{"compound": "tetragonal PbSiGe2", "space_group": "P-4m2", "method": "GGA-PBEsol", "remark": "doubtful: differences from other cells or methods may come from unequal k-meshes, smearings or other settings", "polycrystalline shear modulus in the Voigt-Reuss-Hill approximation [GPa]": 29.75, "Hill-averaged Young's modulus [GPa]": 75.87, "elastic stiffness constant C11 [GPa]": 99.10, "elastic stiffness constant C12 [GPa]": 29.07, "elastic stiffness constant C13 [GPa]": 41.07, "elastic stiffness constant C33 [GPa]": 85.33}
{"compound": "LaIr3B2", "space_group": "P6/mmm", "method": "r²SCAN", "remark": "doubtful", "volume [Å³ per atom]": 14, "lab value": "volume = 13.82 Å³/atom (diffraction)"}
{"compound": "tetragonal KMgScN2", "space_group": "P-4m2", "system": "under uniaxial strain of +2.4% in the [001] direction", "method": "r²SCAN", "volume [Å³ per atom]": 20}
{"compound": "trigonal PbSiSb2", "space_group": "P3m1", "method": "GGA-PBEsol", "volume [Å³ per atom]": 32}
{"compound": "CuAlW2O8", "space_group": "P2", "method": "GGA-PBE", "enthalpy of formation [eV atom⁻¹]": -2.0}
{"compound": "hexagonal W3SnSe6Te2", "space_group": "P-6m2", "method": "rev-vdW-DF2", "enthalpy of formation [eV atom⁻¹]": -0.2}
{"compound": "tetragonal SbSe3", "space_group": "P4/mmm", "system": "keeping the AgSe3 lattice", "method": "PET-OMAD-S (machine-learned potential)", "polycrystalline shear modulus in the Voigt-Reuss-Hill approximation [GPa]": 15.92, "Hill-averaged Young's modulus [GPa]": 45.08, "elastic stiffness constant C11 [GPa]": 218.2, "elastic stiffness constant C12 [GPa]": 81.87, "elastic stiffness constant C13 [GPa]": 48.53, "elastic stiffness constant C33 [GPa]": 95.00}
{"compound": "tetragonal AuGaGeSe4", "space_group": "I-4", "system": "under +6.75% shear between [001] and [100]", "method": "HSE06@PBE", "theoretical lowest direct band-gap energy E_dir [eV]": 1.127}